| Crystal | Symmetry | Theory | Theoretical band gap E_g [eV] | experimental value |
|---|---|---|---|---|
| orthorhombic K2PdSe2 | Immm | HSE | 1.52 | - |
| rhombohedral RbPd3AsTe3 | R3m | HSE | 0.38 | - |
| triclinic NaFe4S4 | P1 | r2SCAN+rVV10 | 0.27 | - |
| hexagonal YHf2TaN4 | P63/mmc | r²SCAN | 0.00 | - |
| RbTaS3 | P63mc | r2SCAN+rVV10 | 0.31 | - |
| monoclinic FeNbO4 | P2/c | HSE | 3.85 | optical gap 2.04 eV (monoclinic, powder, diffuse reflectance) |
| tetragonal KAu2As | I41/amd | HSEsol | 0.86 | - |
| hexagonal RbNaO2 | P63/mmc | HSE | 3.25 | - |
| tetragonal Lu2ZrWO8 | I-42m | HSE | 4.38 | - |
| α-ZrNCl | - | HSE | 2.89 | ZrNCl (R-3m): band gap 2.5 eV |
| trigonal CsInBr3 | P-3m1 | HSE | 2.30 | - |
| Sr3BiO3Br3 | P31m | HSEsol | 4.42 | - |
| monoclinic Bi4O5Se | C2/c | HSE | 1.32 | - |
| tetragonal Cl2O | I41/amd | r2SCAN+D4 | 1.35 | - |
| cubic TlCl | Fm-3m | HSE | 3.16 | TlCl (Pm-3m): band gap 3.2 eV (single crystal, luminescence excitation spectra) |
| orthorhombic NaTlF4 | Cmmm | HSE | 4.67 | - |
| tetragonal VTcF7 | P4/m | r2SCAN+U | 1.16 | - |
| trigonal BaZnOTe | P3m1 | HSEsol | 2.87 | - |
| orthorhombic Li2BeF4 | Pbam | HSE | 11.15 | - |
| monoclinic GeP | C2/m | HSE | 1.50 | band gap 0.9 eV |
| layered perovskite Sr2TiO4 | - | r2SCANh | 3.29 | optical gap 3.46 eV (from a Tauc plot for an indirect gap, at an unstated temperature, by diffuse reflectance, on a powder) |
| orthorhombic Cs2AgIBr2 | Pnma | HSEsol | 3.79 | optical gap 3.53 eV (powder, UV-vis spectrum) |
| tetragonal Fe2SiSe4 | I-42m | r²SCAN | 0.46 | Fe2SiSe4 (olivine-type orthorhombic, Pnma): band gap 0.66 eV (diffuse reflectance spectroscopy) |
| NaTlSe2 | I-42d | r2SCAN+rVV10 | 1.03 | - |